ordered Mg0.5Zn1.5Pd [P6/mmm] by r²SCAN+SOC => volume 16.0 Å^3/atom
ordered Ag2ZnSn0.5Ge0.5S4 [P1] by HSE06 hybrid DFT => calculated band gap 2.03 eV
AgBa2ReO6 [Fm-3m] by HSE06 hybrid DFT => volume 15.1 Å^3/atom
BrCd3I2P [Pm], ε_[010] = +0.75%, uniaxial by DSH => calculated lowest direct bandgap 2.897 eV
CHf3N4Ti2 [P-6m2] by PET-OMat-S (machine-learned potential) => Hill shear modulus 90.27 GPa, isotropic Young's modulus in the Voigt–Reuss–Hill (VRH) scheme 238.8 GPa, stiffness matrix element C11 407.9 GPa, stiffness matrix element C12 122.2 GPa, stiffness matrix element C13 96.61 GPa, stiffness matrix element C33 590.9 GPa
B3InN4 [Cm] by HSE06 hybrid DFT => calculated lowest direct bandgap 1.997 eV
Br6CdGeLi2 [R3] by PET-OMat-S (machine-learned potential) (remark: without LO-TO splitting) => highest phonon wavenumber at q = 0 (without LO–TO splitting) 224 cm^-1
PtTe [R-3m], -0.8% biaxial strain in the (0001) plane by optB88-vdW => softest optical mode frequency at q = 0 (negative if unstable) 85.86 cm^-1
Se8Sn3Ta [P2/m] by rVV10 => density of states N(E) averaged over approximately EF ± 0.4 eV 0.292 states/eV per atom, Hill shear modulus 17.52 GPa, isotropic Young's modulus in the Voigt–Reuss–Hill (VRH) scheme 44.92 GPa, isotropic Poisson ratio (VRH) 0.282
AsBr2ClZn3 [Pm] by r2SCAN meta-GGA => E_f -0.88 eV per atom
Cd3HgSeTe5Zn2 [Cm] by Stillinger-Weber (force field) => bulk modulus K 48 GPa
AuBCuGaO4 [I-4] by MACE-MPA-0 (machine-learned potential) => softest optical mode frequency at q = 0 (negative if unstable) -56.52 cm^-1
AlHPRb [P63mc], +3% equibiaxial strain in (0001), other strain components zero by HSE06 hybrid DFT (remark: without LO-TO splitting) => highest phonon wavenumber at q = 0 (without LO–TO splitting) 1674 cm^-1
diiron phosphide [I4/mcm] by HSE06 hybrid DFT => density of states N(E) averaged over approximately EF ± 0.2 eV 0.400 states/eV per atom, spin polarization near the Fermi level -49.13 %, maximum spin magnetic moment on a single atom 3.090 μB; vs measured: Fe2P (P-62m): ordered moment 1.7 μB (single crystal, for Fe, 77 K, polarized neutron diffraction at liquid-nitrogen temperature)
AuP2Y [I-4m2], using the YNiP2 cell parameters by DFT (PBEsol) => resistivity–mean free path product in the basal plane 20.79 10⁻¹⁶ Ω m², out-of-plane (c-axis) ρλ product 28.86 10⁻¹⁶ Ω m²
AlCs2H5 [P4/mmm] by AFQMC => crystal binding energy relative to isolated atoms 2.434 eV per atom
rubidium tetrachlorozincate [I4/mmm] by PBEsol+D3(BJ) => E_f -1.76 eV per atom
ordered BaSe0.25Te0.75 [Cmmm], under biaxial strain of -1.6% in the (001) plane by HSE06 hybrid DFT => calculated lowest direct bandgap 2.343 eV
AgBa2Cu3O4 [C2/m], under 1.5 GPa by DFT (PBEsol) (remark: without LO-TO splitting) => highest phonon wavenumber at q = 0 (without LO–TO splitting) 630 cm^-1
hexagonal close-packed aluminum, ε_[0001] = -0.8%, uniaxial by DFT-LDA => volume 15.9 Å^3/atom; vs measured: unstrained Al (Fm-3m): volume 16.60 Å³/atom (diffraction)
P2YZr [P4/mmm] by DFT-LDA => E_f -1.57 eV per atom
Cu2Ge2ScY [P3m1] by SevenNet-l3i5 (machine-learned potential) => softest optical mode frequency at q = 0 (negative if unstable) 77.73 cm^-1
MgZnBe2Se4 [I-4] by DFT (PBEsol) => bulk modulus K 66 GPa
ordered Mg0.75Hg0.25S [Cmmm] by r2SCAN meta-GGA (remark: doubtful) => hole effective mass (harmonic mean over directions) 0.490 m0